Computed values

| Formula | Symmetry | Functional | Result | expt. |
|---|---|---|---|---|
| orthorhombic Cu8KSe2 | No. 65 | r2SCAN | density 6.77 g/cm³; cohesive energy 3.63 eV/atom; states at Fermi level 0.232 per eV per atom | - |
| orthorhombic BPS4 | No. 23 | HSE06+D3 | calculated least direct gap 3.39 eV; density 2.25 g/cm³; energy above competing phases -43 meV/atom | density 1.98 g/cm³ (α, orthorhombic, experimental, not X-ray); BPS4 (alloy, Ibam): band gap 3.3 eV (UV-vis-NIR spectroscopy) |
| pilsenite (Bi4Te3) | - | r2SCAN+D4 | volume 35 Å³ per atom | volume 34.22 Å³/atom (diffraction) |
| monoclinic SiSe | No. 12 | r2SCAN+rVV10 | density 3.39 g/cm³; cohesive energy 4.04 eV/atom; states at Fermi level 0.032 per eV per atom | - |